First-principles data

PET-MAD-S 1.6 (machine-learned potential) gives Ag3 Au1 Se1 Te1 in R3, No. 146 (+1.6% biaxial strain in the (0001) plane, other dimensions held) (remark: without LO-TO splitting) a highest optical phonon frequency at Γ of 195 1/cm. r2SCAN predicts that Hf1 N2 Zn1 in I-42d, No. 122 (remark: without LO-TO splitting) has a highest optical phonon frequency at Γ of 753 1/cm. PET-MAD-S 1.6+D3(BJ) (machine-learned potential) gives HgB2C8N8 in P-3m1 (+3% biaxial strain in the (0001) plane) (remark: without LO-TO splitting) a highest optical phonon frequency at Γ of 2201 1/cm. r2SCAN predicts that MgScIrSn in F-43m (remark: without LO-TO splitting) has a highest optical phonon frequency at Γ of 303 1/cm. PBEsol gives C3 Ga2 Hf5 in R-3m, No. 166 (at 8 GPa) (remark: without LO-TO splitting) a highest optical phonon frequency at Γ of 655 1/cm. PBEsol gives Cu4 Ir3 Pt1 in P4/mmm, No. 123 (remark: without LO-TO splitting) a highest optical phonon frequency at Γ of 252 1/cm. HSE06 gives Al1 Cu1 Ti2 in P4/mmm, No. 123 (remark: doubtful: a missing or small moment may come from starting with too little spin, or none; without LO-TO splitting) a highest optical phonon frequency at Γ of 344 1/cm. r2SCAN predicts that Cr6 N1 in P-31m, No. 162 (on the lattice of Cr6O) (remark: without LO-TO splitting) has a highest optical phonon frequency at Γ of 661 1/cm. r2SCAN gives Cu1 In3 Sb2 Te2 in P-4m2, No. 115 (-3% uniaxial strain along [100], other dimensions held) (remark: without LO-TO splitting) a highest optical phonon frequency at Γ of 192 1/cm. PET-OMat-S (machine-learned potential) predicts that As3 Ga1 In4 Sb2 in R3m, No. 160 (remark: without LO-TO splitting) has a highest optical phonon frequency at Γ of 230 1/cm. PBEsol predicts that zircon scandium vanadate (remark: without LO-TO splitting) has a highest optical phonon frequency at Γ of 922 1/cm. When ScVO4 (I41/amd) is measured, the highest zone-centre phonon is 914.2 cm⁻¹ (powder, Raman). PET-OMAD-S (machine-learned potential) gives Cu1 Ga1 Mg2 S4 in I-4, No. 82 (remark: without LO-TO splitting) a highest optical phonon frequency at Γ of 353 1/cm. PBEsol gives Sc4As3S in Cmmm (-1% biaxial strain in the (001) plane) (remark: without LO-TO splitting) a highest optical phonon frequency at Γ of 294 1/cm. HSE06 gives Al1 Cr1 H6 in R-3, No. 148 (remark: without LO-TO splitting) a highest optical phonon frequency at Γ of 2040 1/cm. PBEsol predicts that Ge4 Si1 Sn5 in Imm2, No. 44 (+2.25% shear strain between [001] and [100]) (remark: without LO-TO splitting) has a highest optical phonon frequency at Γ of 330 1/cm. PET-OMat-S (machine-learned potential) gives Au1 Sc1 Te2 in R-3m, No. 166 (remark: without LO-TO splitting) a highest optical phonon frequency at Γ of 235 1/cm. r2SCAN gives Al1 As2 Ga2 N1 in Imm2, No. 44 (+0.75% uniaxial strain along [100]) (remark: without LO-TO splitting) a highest optical phonon frequency at Γ of 469 1/cm. LDA predicts that Br1 H2 La1 in R-3m, No. 166 (at 6 GPa) (remark: without LO-TO splitting) has a highest optical phonon frequency at Γ of 1221 1/cm. r2SCAN predicts that Al₂CO (aluminum monoxycarbide) in R-3m, No. 166 (remark: without LO-TO splitting) has a highest optical phonon frequency at Γ of 786 1/cm. HSE06 predicts that C1 Ge3 Si2 in Imm2, No. 44 (remark: without LO-TO splitting) has a highest optical phonon frequency at Γ of 671 1/cm. r2SCAN gives Au1 Ti3 in P4/mmm, No. 123 (remark: without LO-TO splitting) a highest optical phonon frequency at Γ of 272 1/cm. PET-MAD-S 1.6 (machine-learned potential) gives Ge3 S2 Sn2 Te3 in Cm, No. 8 (+1% uniaxial strain along [100], other dimensions held) (remark: without LO-TO splitting) a highest optical phonon frequency at Γ of 258 1/cm. MACE-MPA-0+D3(BJ) (machine-learned potential) gives InSbSe3 in Cmc21 (+1.5% uniaxial strain along [100]) (remark: without LO-TO splitting) a highest optical phonon frequency at Γ of 208 1/cm. r2SCAN gives ScGaN2 in R-3m (+2% uniaxial strain along [0001]) (remark: without LO-TO splitting) a highest optical phonon frequency at Γ of 646 1/cm. PBEsol predicts that Al1 In1 Mg5 in P4/mmm, No. 123 (remark: without LO-TO splitting) has a highest optical phonon frequency at Γ of 300 1/cm. PBEsol gives CdRh2O4 in Fd-3m (remark: without LO-TO splitting) a highest optical phonon frequency at Γ of 605 1/cm. PBEsol predicts that chalcostibite CuSbS2 in Pnma (-1.5% biaxial strain in the (001) plane) (remark: without LO-TO splitting) has a highest optical phonon frequency at Γ of 351 1/cm. When CuSbS2 (chalcostibite, Pnma) is measured, the highest zone-centre phonon is 335 cm⁻¹ (film, Raman). PBEsol predicts that Ca1 F6 Na1 Rb2 in Fm-3m, No. 225 (remark: without LO-TO splitting) has a highest optical phonon frequency at Γ of 399 1/cm. SevenNet-0 (machine-learned potential) predicts that FeGe2 in P42/mnm (remark: without LO-TO splitting) has a highest optical phonon frequency at Γ of 315 1/cm. HSE06 predicts that Hf1 Re1 S8 Sn2 in C2/m, No. 12 (remark: without LO-TO splitting) has a highest optical phonon frequency at Γ of 366 1/cm. PET-OMAD-S (machine-learned potential) gives Mo1 Ru2 V3 in P4/mmm, No. 123 (remark: without LO-TO splitting) a highest optical phonon frequency at Γ of 313 1/cm. HSE06 predicts that RbMgCl3 in Pm-3m (+1% biaxial strain in the (110) plane, other dimensions held) (remark: without LO-TO splitting) has a highest optical phonon frequency at Γ of 237 1/cm.